Computed values

Q: What does optB88-vdW give for trigonal Pt3SSe5 (space group P3m1) (+2% biaxial strain in the (0001) plane)?
A: The DOS near E_F (about ±0.2 eV) is 0.208 states/eV per atom.

Q: What does DFT-PBEsol give for a freestanding sheet of CaCl2 (+1.5% uniaxial strain in its plane, at right angles to a shortest lattice vector)?
A: The IP is 8.14 eV.

Q: What does DFT-PBE give for tetragonal PdCo2Mn (space group P4mm)?
A: The ΔH_f is 0.01 eV atom⁻¹.

Task: estimate the SevenNet-0 (machine-learned potential) result for PtNiSi2 (space group Pmn21).
Answer: atomic volume 13.8 Å³/atom

Q: What does PET-MAD-S 1.6+D3(BJ) (machine-learned potential) give for 1T-HfSe2 (space group P-3m1) (-2% biaxial strain in the (0001) plane)?
A: The atomic volume is 24.2 Å³/atom.

Q: What does MS2 give for monoclinic NiIr2CoSi4 (space group Pm) (-1.5% biaxial strain in the (001) plane)?
A: The theoretical VBM–CBM gap is 0.00 eV.

Q: What does GFN1-xTB (tight binding) give for InGaP2 (space group P3m1) (+1.8% shear strain between [1-100] and [11-20]) (remark: without LO-TO splitting)?
A: The highest-frequency Γ mode without LO–TO splitting is 341 cm-1.
In the lab, unstrained InGaP2 (alloy, F-43m) shows a highest zone-centre phonon of 372 cm⁻¹ (infrared transmission).

Q: What does DFT-PBEsol give for cubic SnPbBa2O6 (space group Fm-3m)?
A: The atomic volume is 14.9 Å³/atom.